{"formula": "chalcopyrite silver gallium sulfide(110) surface", "case": "4.0 Å thick", "xc": "HSE06@PBE", "computed minimum direct energy gap [eV]": 3.810, "observed": "bulk AgGaS2 (I-42d): band gap = 2.73 eV (direct)"}
{"formula": "ordered Sn0.5Ge0.5(10-10) surface", "sg": "P63/mmc", "case": "hydrogen-terminated film, 11.2 Å thick", "xc": "HSE06", "computed minimum direct energy gap [eV]": 0.958}
{"formula": "KCuCl2(10-10) surface", "sg": "R-3m", "case": "9.8 Å thick", "xc": "HSE06", "computed minimum direct energy gap [eV]": 2.460}
{"formula": "CsLi2Sb(100) surface", "sg": "Pmmn", "case": "19.1 Å thick", "xc": "HISS+SOC", "computed minimum direct energy gap [eV]": 1.693}
{"formula": "ordered BaSe0.5Te0.5(110) surface", "sg": "P4/mmm", "case": "13.5 Å thick", "xc": "HISS+SOC", "computed minimum direct energy gap [eV]": 2.564}
{"formula": "InSeF", "sg": "C2/m", "case": "2D form, 1L", "xc": "rev-vdW-DF2", "computed minimum direct energy gap [eV]": 1.808}
{"formula": "MgZn5Se4Te2(10-10) surface", "sg": "P31m", "case": "18.5 Å thick", "xc": "HISS", "computed minimum direct energy gap [eV]": 2.983}
{"formula": "TiSn3S3Se5", "sg": "Pm", "case": "2D form, 1L", "xc": "rVV10", "computed minimum direct energy gap [eV]": 0.392}
{"formula": "ordered Sn0.25Si0.75(010) surface", "sg": "Imm2", "case": "hydrogen-terminated film, 19.8 Å thick", "xc": "HSE06", "computed minimum direct energy gap [eV]": 0.799}
{"formula": "SiSSe", "sg": "P21/c", "case": "2D form, thickness of 3 layers", "xc": "HISS", "remark": "doubtful: the cell may not be fully relaxed", "computed minimum direct energy gap [eV]": 4.432}
{"formula": "chalcopyrite BeGeN2(110) surface", "case": "7.4 Å thick", "xc": "HSE12", "computed minimum direct energy gap [eV]": 3.570, "observed": "bulk BeGeN2 (Pmc21): band gap = 4.9 eV (powder, diffuse reflectance)"}
{"formula": "Mg2RuH6", "sg": "Fm-3m", "case": "(111) surface, 3.8 Å film", "xc": "BLYP", "computed minimum direct energy gap [eV]": 3.392}
{"formula": "TlNbOF4(100) surface", "sg": "C2", "case": "4.6 Å thick", "xc": "PBEsol", "computed minimum direct energy gap [eV]": 4.206}
{"formula": "ScAg2InO4(10-10) surface", "sg": "P-3m1", "case": "11.2 Å thick", "xc": "LDA", "computed minimum direct energy gap [eV]": 1.264}
{"formula": "IrF3", "sg": "R-3c", "case": "(11-20) surface, 12.4 Å film", "xc": "HSE06", "computed minimum direct energy gap [eV]": 2.165}
{"formula": "Sr2SnS3(110) surface", "sg": "C2/c", "case": "10.8 Å thick", "xc": "HSE06", "computed minimum direct energy gap [eV]": 2.717}